DFT results

crystal, symmetry, case, lab value, method, result
Cu4Pd8Y, #12, "neutral vacancy on the Pd sublattice (14-fold site), supercell of 26 atoms", -, r²SCAN+D3(BJ), mean density of states in a window of roughly ±0.4 eV centred on EF 0.726 states/eV per atom
PtCo, #160, -, "PtCo (P4/mmm): ordered moment 1.7 μB (for Co, on a powder)", PBEsol, mean density of states in a window of roughly ±0.4 eV centred on EF 1.148 states/eV per atom; spin polarization around the Fermi energy -47.69 %; largest local spin magnetic moment μ_spin 1.931 Bohr magnetons
Ni2CoSb, #123, "Pb substitutional on Sb, sublattice concentration 1/8", -, r²SCAN+SOC, mean density of states in a window of roughly ±0.4 eV centred on EF 0.871 states/eV per atom
W2Ta2SSe7, #156, -, -, vdW-DF-C09, mean density of states in a window of roughly ±0.4 eV centred on EF 0.365 states/eV per atom